Simulation summary

Q: What does HSEsol+SOC give for MgCdGe4 [P2/m, #10]?
A: The calculated energy band gap is 0.00 eV.

Task: estimate the DFT-HSE06 result for Hf2V2W3 [R-3m, #166] (using the Ti2V2W3 cell parameters).
Answer: calculated energy band gap 0.00 eV

Task: estimate the DFT-HSE06 result for rock-salt TiN [Fm-3m].
Answer: calculated energy band gap 0.00 eV
In the lab, it shows a band gap of 0 eV (rock-salt (B1), a metal, no gap).

Task: estimate the DFT-PBEsol result for LaB2C2 [I4/mcm, #140].
Answer: calculated energy band gap 0.00 eV

Task: estimate the SCAN result for ScZrF6 [Fm-3m].
Answer: calculated energy band gap 0.00 eV

Task: estimate the HISS result for Y2PdAl6 [P-3m1, #164].
Answer: calculated energy band gap 0.00 eV

Q: What does TM give for AgCoPd2As2 [P-4m2, #115]?
A: The calculated energy band gap is 0.00 eV.

Q: What does r²SCAN-L give for Ti2HfMoC4 [P2/m, #10]?
A: The calculated energy band gap is 0.00 eV.

Q: What does DFT-r2SCAN give for Au2AgGa [I4/mmm, #139] (using the Pt2AgGa cell parameters)?
A: The calculated energy band gap is 0.00 eV.

Q: What does DFT-HSE06 give for NbVSe5 [C2, #5]?
A: The calculated energy band gap is 0.00 eV.

Task: estimate the rev-vdW-DF2 result for PbO2 [C2/m] (+2% uniaxial strain along [010]).
Answer: calculated energy band gap 0.00 eV
Experimentally, unstrained PbO2 (β, P42/mnm) has an optical gap of 1.7 eV.

Q: What does DFT-r2SCAN give for YLuNb2O8 [Cm]?
A: The calculated energy band gap is 3.79 eV.

Q: What does DFT-PBEsol give for Ag4Cd2InGa [Cmmm, #65]?
A: The calculated energy band gap is 0.00 eV.

Q: What does DFT-PBEsol give for Cu2TiSe3 [C2/m] (on the lattice of Cu2HfSe3)?
A: The calculated energy band gap is 0.20 eV.

Task: estimate the HSE06+D3(BJ) result for PtS2Cl2 [C2/m].
Answer: calculated energy band gap 1.46 eV

Task: estimate the rev-vdW-DF2 result for Sn4Ge3Pb2Si [R3m, #160].
Answer: calculated energy band gap 0.00 eV

Q: What does DD-r²SCANH give for MgPb2SnS4 [C2/m, #12] (pressurized to 3 GPa)?
A: The calculated energy band gap is 0.76 eV.

Q: What does M06-SX give for O1-NiO2 [P-3m1]?
A: The calculated energy band gap is 3.12 eV.

Q: What does optB88-vdW give for NbZrTa2N4 [Pmm2]?
A: The calculated energy band gap is 0.00 eV.

Task: estimate the DD-r²SCANH result for BeZnSeTe [Pmm2, #25] (under uniaxial strain of +1% in the [001] direction).
Answer: calculated energy band gap 2.61 eV

Q: What does DD-RSH-CAM give for HfS3 [P21/m, #11]?
A: The calculated energy band gap is 2.20 eV.
When it is measured, the optical gap is 2.8 eV (ZrSe3 type, optical absorption).

Task: estimate the DFT-HSE06 result for Cu2ZnSiSe2Te2 [Fmm2, #42].
Answer: calculated energy band gap 1.01 eV

Q: What does SCAN give for Y2AgSn [Fm-3m]?
A: The calculated energy band gap is 0.00 eV.

Q: What does DFT-HSE06 give for TaIrGe [P-62m, #189]?
A: The calculated energy band gap is 0.00 eV.
Experiment gives TaIrGe (cubic half-Heusler (LiAlSi-type), F-43m) a band gap of 1.64 eV (ceramic, 300 K, UV-vis diffuse reflectance).